| Crystal | Symmetry | Case | Functional | Remark | Result | experiment |
|---|---|---|---|---|---|---|
| YCuSTe | R-3m | - | BEEF-vdW | - | lowest zone-centre optic mode frequency (negative when imaginary) 15.51 cm-1 | - |
| InAlN2 | Pmc21 | -2.4% biaxial strain in the (010) plane | GLLB-SC | - | calculated smallest direct gap 2.637 eV | Al0.5In0.5N (alloy, wurtzite, P63mc): optical gap 2.56 eV (film, sputtered on sapphire, degenerate n-type 10^20-10^21 cm-3, Burstein-Moss shifted) |
| ZrW2S5Se | Cm, no. 8 | +2.25% biaxial strain in the (001) plane | r2SCAN+rVV10 | - | atomic volume 21.0 Å^3/atom | - |
| BaAu2 | P6/mmm | - | DFT-LDA | - | electronic DOS in a window of about ±0.2 eV centered on the Fermi energy 0.358 states/eV per atom | - |
| Li5NBr2 | Immm | - | HSE | - | calculated energy gap 3.28 eV | - |
| r-BN | R3m, no. 160 | at 1.5 GPa | HSE | - | calculated energy gap 5.30 eV | BN (3-layer polytype, R3m) at ambient pressure: optical gap 5.95 eV (8 K, micro-photoluminescence) |
| 1T-HfSe2 | P-3m1 | -1.6% uniaxial strain along [11-20] | rev-vdW-DF2 | - | E(ε) − E(0) 2.642 meV atom⁻¹; longitudinal stress in uniaxial tension (+) or compression (−) -1.885 GPa | - |
| HgZn2Sn2Te5 | Imm2, no. 44 | - | r²SCAN | - | atomic volume 27.9 Å^3/atom | - |
| SrCaSb4 | P-1 | -1% biaxial strain in the (001) plane | r²SCAN | - | cell parameter a 6.397 Å; b-axis lattice constant 6.414 Å; c-axis lattice parameter 9.374 Å; crystal density 5.534 g/cc; mean nearest-neighbour distance 3.036 Å; shortest Ca–neighbor distance in the first coordination shell 3.310 Å | - |
| Sc2O3 | R-3, no. 148 | - | GGA-PBEsol | - | atomic volume 12.1 Å^3/atom | Sc2O3 (Ia-3): volume 11.92 Å³/atom (diffraction) |
| K3Rh3Te5Se | Cm, no. 8 | - | rev-vdW-DF2 | doubtful: it includes the strain energy of another functional's geometry | mixing energy relative to KRhSe2 and KRhTe2 in the R-3m structure 7.782 meV atom⁻¹ | - |
| Cs2ZnSnCl6 | Fm-3m, no. 225 | - | PET-MAD-S 1.6 (machine-learned potential) | without LO-TO splitting | ω_max(Γ) 270 cm-1 | - |
| SnSi4C5 | I-4m2, no. 119 | - | GGA-PBEsol | - | formation energy per atom 0.00 eV per atom | - |
| ZnGa2O4 | Cmcm, no. 63 | - | MACE-MPA-0 (machine-learned potential) | - | atomic volume 9.9 Å^3/atom | - |
| CsHgBrICl | P21/m, no. 11 | - | r²SCAN | - | formation energy per atom -1.27 eV per atom | - |
| Fe2P2O7 | C2/m, no. 12 | - | HSE | doubtful: the run may have ended in a false, metastable or unconverged electronic or spin state | calculated energy gap 1.17 eV | - |